First-principles data

monoclinic C3H2F6O4S2 (space group No. 4), at 1 GPa by MACE-MPA-0+D3(BJ) (machine-learned potential) -> volume per atom 12.8 Å³/atom; vs observed: C3H2F6O4S2 (P21) at ambient pressure: volume 13.13 Å³/atom (294 K, diffraction)
Ba4MnCuSi6 (space group Fmm2) by PBEsol+DMFT (remark: not the ground state) -> calculated bandgap energy 0.00 eV
cubic Cu7Cd (space group No. 225) by GFN1-xTB (tight binding) -> longitudinal sound speed in the polycrystalline material 3.270 km/s, isotropic aggregate VS 1.256 km/s, Debye temperature from elastic constants 173.8 K
hexagonal Sc3CoCu2Al3 (space group No. 189) by r2SCAN -> calculated bandgap energy 0.00 eV
orthorhombic Ru6Cd5P (space group No. 71), at 20 GPa by r2SCAN -> magnetic moment 0.32 μB per atom
tetragonal CsK2MnSe4 (space group No. 121), parallel spins by PBEsol -> volume per atom 35.4 Å³/atom
trigonal HfTi2C2 (space group No. 156), at 2.5 GPa by r2SCAN -> a 3.132 Å, c-axis lattice parameter 15.44 Å, density 7.552 g/cm³, average nearest-neighbor distance ⟨dNN⟩ 2.134 Å, shortest Hf–neighbor distance in the first coordination shell 2.174 Å, maximum first-shell bond length around hafnium 2.306 Å
orthorhombic Ta3B4 (space group No. 71) by MS0 -> N(E) within ~0.2 eV of EF 0.263 states/eV per atom
YScSb (space group P4/nmm) by PBEsol+SOC -> N(E) within ~0.2 eV of EF 0.890 states/eV per atom
rhombohedral InGa6As3Sb4 (space group No. 160), (0001)-plane biaxial strain: -2% by r2SCAN -> out-of-plane strain normal to (0001) 0.958 %
orthorhombic Lu9ZnGa2 (space group No. 65) by WC -> N(E) within ~0.4 eV of EF 0.997 states/eV per atom
Li3VTe4 (space group P-43m) by PBEsol -> formation energy -0.54 eV/atom